DFT results

## Sn2In2Ag in I4/mmm, no. 139, -1% uniaxial strain along [110]
LDA results
calculated band gap: 0.0 eV

## BiLa2F2Cl in P4mm, no. 99
GW (G0W0 from PBE) results
calculated band gap: 0.4 eV

## Cu3PAs in Pmm2, no. 25
SCAN results
calculated band gap: 0.0 eV

## vacancy-ordered double perovskite cesium hexachlorostannate in Fm-3m, no. 225
LDA results
calculated band gap: 1.9 eV
measured: optical gap = 3.97 eV (cubic vacancy-ordered double perovskite, powder, UV-visible reflectance/absorption)

## Ti2NbHfO8 in Pmmm, no. 47, -2.4% biaxial strain in the (001) plane
optB88-vdW results
calculated band gap: 0.0 eV

## Hf3Si3N8 in R3, no. 146, +1.5% uniaxial strain along [0001]
PBE results
calculated band gap: 2.7 eV

## ordered Mg0.6Zn0.4O in R-3m, no. 166
LDA results
calculated band gap: 2.1 eV

## Hf3SiO8 in P2/m, no. 10, at 10 GPa
PBE0@PBE results
calculated band gap: 5.8 eV

## HfSiC2 in P3m1
LDA results
calculated band gap: 1.0 eV

## NiSn3P4 in I-42m, at 4 GPa
SCAN results
calculated band gap: 0.0 eV

## AlInPSb in Pmm2, no. 25, +2.4% uniaxial strain along [001], other dimensions held
GW (G0W0 from PBE) results
calculated band gap: 0.5 eV

## PtTaTe4 in P2/m, no. 10
PBE+D3(BJ) results
calculated band gap: 0.0 eV

## Cd3Na in Pm-3m, no. 221
PBEsol results
calculated band gap: 0.0 eV

## SnTiSr2O6 in Pmm2, no. 25
HSE06 results
calculated band gap: 3.8 eV

## lanthanum aluminate in I4/mcm, no. 140
LDA results
calculated band gap: 3.3 eV
measured: LaAlO3 (amorphous): band gap = 5.6 eV

## SnCuNi2 in Amm2, no. 38, +3.38% shear strain between [010] and [001]
PBE results
calculated band gap: 0.0 eV

## NbSiCSn in R3m
PBE results
calculated band gap: 0.0 eV

## ordered RuGe0.75Si0.25 in R3, no. 146, -2.25% biaxial strain in the (0001) plane, other dimensions held
HSE06@PBE results
remark: doubtful: the k-points may have missed a band edge, or a crossing of bands
calculated band gap: 0.4 eV

## K3GaF6 in Fm-3m
AM05 results
calculated band gap: 6.0 eV

## Ga4Al3As7 in R3m, no. 160
SCAN results
calculated band gap: 0.8 eV

## AlInO3 in R3c, no. 161, +1% biaxial strain in the (10-10) plane, other dimensions held
HSE06@PBE results
calculated band gap: 3.7 eV

## Sn8C7Ge in P3m1, no. 156
rev-vdW-DF2 results
calculated band gap: 0.0 eV

## ordered Sn0.25Ge0.75Se in Cc, no. 9
PBE results
calculated band gap: 0.7 eV

## K2BaS2 in P-3m1, no. 164, +1% uniaxial strain along [11-20]
PBEsol results
calculated band gap: 2.7 eV

## Sr2CaO3 in P-3m1, -2.4% biaxial strain in the (0001) plane
HSEsol results
calculated band gap: 4.7 eV

## Pb2SbTaO6 in Pmm2, no. 25
HSE06@PBE results
calculated band gap: 1.4 eV

## FeCoTe2, sheet, +2.25% biaxial strain in its plane
r2SCAN results
remark: doubtful
calculated band gap: 0.0 eV

## chalcopyrite NaPN2 in I-42d
GW (G0W0 from PBEsol) results
calculated band gap: 6.5 eV

## wurtzite lithium fluoride, +2% biaxial strain in the (0001) plane, other dimensions held
PBEsol+D3(BJ) results
calculated band gap: 7.3 eV
measured: unstrained LiF (rock salt, Fm-3m): band gap = 13.7 eV (mostly low-temperature values)

## In2ScYN4 in Cm, no. 8, +3% shear strain between [001] and [010]
optB88-vdW results
calculated band gap: 0.9 eV

## CuBiS2 in P3m1, at 4 GPa
PBEsol results
calculated band gap: 0.0 eV
measured: CuBiS2 (Pnma) at ambient pressure: band gap = 1.65 eV

## scandium tantalate in P-4m2, no. 115
HSEsol results
calculated band gap: 4.0 eV